DFT results

hexagonal CsHf₃SnBi₄ (space group P6/mmm) by r²SCAN -> E_form -0.32 eV/atom
hexagonal VRe₄N₃ (space group P6̄m2) by r²SCAN -> E_form -0.40 eV/atom
tetragonal Ba₂SrFeMo₂O₉ (space group P4mm) by r²SCAN -> E_form -2.58 eV/atom
NiPt2In6 (space group I4/mmm) by r²SCAN -> E_form -0.46 eV/atom
Sr2Rh (space group I4/mcm) by r²SCAN -> E_form -0.14 eV/atom
InBO2 (space group P41) by r²SCAN -> E_form -1.94 eV/atom
tetragonal ThFeC (space group P4₂/mmc) by r²SCAN -> E_form -0.27 eV/atom
tetragonal Li₄Cu₂NbVS₈ (space group P4̄m2) by HSE06 -> E_form -1.08 eV/atom
trigonal bismuth sulfide (Bi₂S₃) (space group P3̄m1) by optB88-vdW -> E_form -0.42 eV/atom [experimental value: Bi2S3 (bismuthinite, Pnma): formation enthalpy = -143.1 kJ/mol]
trigonal Mg₃SbAs (space group P3m1) by r²SCAN+rVV10 -> E_form -0.60 eV/atom
monoclinic RbPd₂P₂ (space group C2/c) by r²SCAN -> E_form -0.58 eV/atom
orthorhombic CuBeF₄ (space group Pnma) by r²SCAN+U+rVV10 -> E_form -2.66 eV/atom
Ba11InSb2As7 (space group Iba2) by r²SCAN+rVV10 -> E_form -1.32 eV/atom
trigonal TaWC (space group P31m) by r²SCAN -> E_form -0.38 eV/atom
hexagonal Sc₂SnN (space group P6₃/mmc) by r²SCAN -> E_form -1.41 eV/atom
LiCd4AlAs4 (space group P-42m) by r²SCAN -> E_form -0.27 eV/atom
vysotskite (palladium sulfide) (space group P4₂/m) by HSE06 -> E_form -0.53 eV/atom [experimental value: formation enthalpy = -75 kJ/mol (298 K, thermochemical tables)]
rhombohedral AgTe₃ (space group R3̄m) by r²SCAN+rVV10 -> E_form 0.04 eV/atom
BaScSb2 (space group P21/c) by optB86b-vdW -> E_form -0.99 eV/atom
hexagonal ScZr₂N₃ (space group P6₃mc) by r²SCAN -> E_form -2.05 eV/atom
quartz (silica) (space group P3₂21) by r²SCAN -> E_form -3.02 eV/atom [experimental value: formation enthalpy = -910.94 kJ/mol, or -3.1471 eV/atom (alpha, 298 K)]
hexagonal potassium nonachloroditungstate(III) (K₃W₂Cl₉) (space group P6₃/m) by r²SCAN+U+rVV10 -> E_form -1.60 eV/atom [experimental value: formation enthalpy = -2355 kJ/mol (298 K, combustion and solution calorimetry)]
rhombohedral ordered Ga₀.₅Al₀.₅P (space group R3m) by r²SCAN -> E_form -0.63 eV/atom
orthorhombic MgMnO₃ (space group Cmcm) by r²SCAN+U -> E_form -2.29 eV/atom